Crystal & Space group & System & Method & Result & experimental value \\
\hline
Th$_{2}$Sc$_{2}$SnSiC & No. 12 & - & DFT-r2SCAN & shear modulus G 58 GPa; modulus of elasticity in tension 144 GPa & - \\
Bi$_{4}$Te$_{3}$Se$_{3}$ & No. 160 & - & DFT-HSE06 & theoretical smallest direct band-gap energy E$_{g}$,dir 0.63 eV & - \\
GaAsO$_{3}$ & No. 15 & - & r²SCAN+rVV10 & heat of formation -1.65 eV/atom & - \\
NaCu$_{3}$O$_{4}$ & No. 223 & (211) surface & r²SCAN+U+rVV10 & work function φ 5.60 eV & - \\
LaYAl$_{4}$ & No. 216 & - & DFT-r2SCAN & volume per atom 21.4 Å^3/atom & - \\
Na2LaAcO2N2H2 & P-3m1 & - & DFT-r2SCAN & theoretical electronic band gap 2.29 eV & - \\
Ba$_{2}$PdH$_{4}$ & No. 62 & - & r²SCAN+rVV10 & heat of formation -0.65 eV/atom & - \\
Ag$_{3}$O(SO$_{4}$) & No. 9 & - & DFT-r2SCAN & volume per atom 14.6 Å^3/atom & - \\
Zn$_{2}$(NH$_{2}$)F$_{3}$ & No. 38 & - & DFT-HSE06 & theoretical electronic band gap 3.64 eV & - \\
Cd2ZrSiN4 & Pc & - & DFT-r2SCAN & volume per atom 13.8 Å^3/atom & - \\
Ca$_{2}$Ge$_{7}$O$_{16}$ & No. 117 & - & DFT-r2SCAN & volume per atom 12.0 Å^3/atom & volume 11.92 Å³/atom (295 K, diffraction) \\
Ca2BiTaO6 & R3 & - & DFT-HSE06 & theoretical smallest direct band-gap energy E$_{g}$,dir 4.30 eV; bandgap calculated with spin–orbit coupling (SOC) 3.71 eV & - \\